At the PET-OMat-S (machine-learned potential) level, FeV₂S₄ (space group Pm) shows a transverse elastic wave velocity in the polycrystal of 3.076 km s⁻¹ and a Debye temperature (elastic) of 400.3 K. At the HISS level, CuY₂O₄(110) surface (space group Cmce) (9.8 Å thick layer) (remark: doubtful: it includes the strain energy of another functional's geometry) shows a specific surface energy of 1.60 J/m^2. At the DFT-HSE06 level, the (010) surface of Mn2Fe3Pd (space group C2/m) (7.0 Å film) shows a calculated VBM–CBM gap of 0.00 eV. At the DFT-HSE06 level, Re replacing vanadium (Re_V) in zircon VScO₄ (substitution level 1/8) shows a calculated maximum bandgap in the neighbourhood of the Fermi energy of 2.559 eV, a calculated HOMO-LUMO energy gap ΔEHL of 1.647 eV and a M_tot per cell of 2 Bohr magnetons. In the lab, undoped VScO4 (I41/amd) shows an optical gap of 3.49 eV (77 K, lowest band of the luminescence excitation spectrum). According to DFT-r2SCAN, NbZnF₆ (space group P312) has a cell volume per atom of 12.8 Å^3/atom. At the r2SCAN+D3(BJ) level, Ir replacing Te (IrTe) (6-fold site) in rhombohedral As₂Te₃ (substitution level 1/21) shows a calculated HOMO-LUMO energy gap ΔEHL of 0.000 eV. At the HSE03 level, CaKBrI₂(010) surface (space group P2₁/m) (4.6 Å thick layer) (remark: doubtful: it includes the strain energy of another functional's geometry) shows a specific surface energy of 0.12 J/m^2. According to DFT-r2SCAN, GdTe2 (space group P4/nmm) has a spin polarisation near the Fermi level of 1.25 % and a highest spin moment of any atom of 6.775 Bohr magnetons. At the BLYP level, NiZr₄S₈ (space group C2/m) shows a near-Fermi-level density of states (DOS, window half-width ≈ 0.4 eV) of 0.359 states/eV per atom. According to DFT-HSE06, SnCuCa(101̄0) surface (space group P6̄2m) (6.4 Å thick layer) (remark: doubtful: it includes the strain energy of another functional's geometry) has a specific surface energy of 0.89 J/m^2. At the DFT-r2SCAN level, Sc substituting for Ta in TiTaMoRu (space group F-43m) (1 in 8) shows an energy of substitution of 0.98 eV. According to MACE-MPA-0 (machine-learned potential), Ni₅FeMn₄(110) surface (space group C2/m) (7.7 Å thick layer) has a specific surface energy of 1.97 J/m^2. According to MS0, V substituting for Ag in AgAlO2 (space group P63/mmc) (1 in 8) (remark: doubtful: it includes the strain energy of another functional's geometry) has an energy of substitution of 0.10 eV. At the PBEsol+DMFT level, a neutral Cu vacancy (VCu) in Cu₆YO₈Cl (space group Fm3̄m) (32-site supercell) shows a largest long-lived d-shell local moment in the paramagnetic state of 0.612 Bohr magnetons and a max. d-shell μ_inst of 0.895 Bohr magnetons. At the DFT-PBEsol level, Cu replacing Mn (CuMn) in MnSc₂Ge₂ (space group P4/mbm) (substitution level 1/6) (remark: not the ground state) shows an energy of substitution of -0.17 eV. At the r2SCAN+rVV10 level, a neutral V vacancy in CrV2WN4 (space group P-6m2) (32-atom cell, from the pure elements) (remark: doubtful: the cells may be in different spin or electronic states, so their differences needn't come from the stated change) shows an E_form of 2.20 eV.